revPBE+D3 gives HoPO4 (I41/amd) (remark: 4f levels left out) a computed energy band gap of 6.17 eV.

Experiment gives YTaO4 (P2/c) a formation enthalpy of -2067 kJ/mol, or -3.571 eV/atom (M' monoclinic, powder, 298 K, oxide melt solution calorimetry with literature oxide enthalpies). rVV10 gives M'-yttrium tantalate an enthalpy of formation of -3.49 eV atom⁻¹.

When Sn2Na3ClF6 (R-3c) is measured, the band gap is 3.88 eV (UV-vis-NIR diffuse reflectance). r²SCAN+rVV10, corrected for spin-orbit coupling predicts that Sn<sub>2</sub>Na<sub>3</sub>ClF<sub>6</sub> (R-3c) has a computed energy band gap of 3.51 eV.

In experiments on FeF2 (P42/mnm), the C11 is 126.5 GPa (1.5 K), the C12 is 92.75 GPa (298 K) and the C13 is 93.04 GPa (1.5 K). revTPSS gives rutile-type ferrous fluoride an isotropic shear modulus of 31.2 GPa, a Young's modulus (isotropic average) of 84.8 GPa, an isotropic Poisson's ratio of 0.360, a C<sub>11</sub> of 114 GPa, a C<sub>12</sub> of 89.3 GPa and a C<sub>13</sub> of 88.5 GPa.

Experimentally, ZrW2O8 (P213) has a C11 of 161.8 GPa (0 K, resonant ultrasound) and a C12 of 75.5 GPa (0 K, resonant ultrasound). vdW-DF-cx predicts that alpha-zirconium tungstate has an isotropic shear modulus of 29.8 GPa, a Young's modulus (isotropic average) of 80.9 GPa, an isotropic Poisson's ratio of 0.356, a C<sub>11</sub> of 146 GPa, a C<sub>12</sub> of 68.2 GPa and a C<sub>13</sub> of 68.2 GPa.

In experiments on AgGaSe2 (I-42d), the volume is 24.26 Å³/atom (diffraction). r²SCAN predicts that chalcopyrite AgGaSe2 (I-42d) has an atomic volume of 24.9 Å3/atom.

r²SCAN0 predicts that cubic vanadium monoxide has a computed direct band gap of 5.10 eV.

PBE+D3 gives NbS<sub>2</sub>Cl<sub>2</sub> (C2/m) an enthalpy of formation of -1.12 eV atom⁻¹.

In experiments on MgH2 (P42/mnm), a = 4.518, c = 3.021 Å (rutile, powder, synchrotron XRD). SCAN gives rutile-type magnesium hydride a unit-cell edge length a of 4.468 Å and a cell parameter along the c axis of 2.983 Å.

Experiment gives IrS2 (Pnma) a formation enthalpy of -133.1 kJ/mol (orthorhombic, 298 K). BLYP predicts that IrS2 (Pnma) has an enthalpy of formation of -0.36 eV atom⁻¹.

When CdCr2Se4 (Fd-3m) is measured, the bulk modulus is 81 GPa (powder, 300 K, synchrotron XRD in helium). PBE+U predicts that cadmium chromium selenide spinel has a B<sub>0</sub> of 61 GPa.

SCAN gives Au<sub>2</sub>V (Cmcm) an enthalpy of formation of -0.31 eV atom⁻¹.